monoclinic AgFeGa₄Se₈ (C2, monoclinic)
functional: PET-OMat-S (machine-learned potential)
compression modulus: 34 GPa

trigonal W₃MoSe₅Te₃ (P3m1, trigonal)
functional: rev-vdW-DF2
compression modulus: 47 GPa

hexagonal boron nitride (BN) (P6̄m2, hexagonal), P6̄m2 before relaxation
functional: GFN1-xTB (tight binding)
compression modulus: 125 GPa
expt.: BN (zincblende, F-43m): bulk modulus 387 GPa (X-ray diffraction under pressure)

AgFeMnO4 (Imma)
functional: PET-OMat-S (machine-learned potential)
remark: not the ground state
compression modulus: 133 GPa

orthorhombic RhCo₃ (Pmm2, orthorhombic)
functional: MACE-MPA-0 (machine-learned potential)
compression modulus: 210 GPa

rhombohedral PbSi₄C₅ (R3m, rhombohedral)
functional: SevenNet-l3i5 (machine-learned potential)
compression modulus: 192 GPa

orthorhombic RuSiS₄ (Cmmm, orthorhombic)
functional: PET-OMat-S (machine-learned potential)
compression modulus: 104 GPa

tetragonal W₃MoS₁₂ (P4/mmm, tetragonal)
functional: PET-MAD-S 1.6 (machine-learned potential)
compression modulus: 116 GPa

zinc-blende copper(I) chloride (F4̄3m, cubic), R3m before relaxation
functional: CHGNet 0.3.0 (machine-learned potential)
compression modulus: 62 GPa
expt.: bulk modulus 39.3 GPa (sphalerite)

tetragonal GaAlSb₂ (P4̄m2, tetragonal)
functional: DFT (PBEsol)
compression modulus: 53 GPa

monoclinic Mn₂STe (P2₁/m, monoclinic)
functional: SevenNet-0 (machine-learned potential)
compression modulus: 46 GPa

orthorhombic PbGe₃ (Cmcm, orthorhombic)
functional: DFT (PBE)
compression modulus: 45 GPa

rhombohedral Ru₄Ge₃Sn (R3, rhombohedral)
functional: PET-OMat-S (machine-learned potential)
compression modulus: 157 GPa

tetragonal Ba₂ZrTe₄ (I4/mmm, tetragonal)
functional: PET-OMat-S (machine-learned potential)
compression modulus: 36 GPa

orthorhombic HfTiGa₄ (Pmmm, orthorhombic)
functional: PET-OMat-S (machine-learned potential)
compression modulus: 93 GPa

wurtzite ZnO (P63mc)
functional: PBE+D4
compression modulus: 137 GPa
expt.: bulk modulus 143 GPa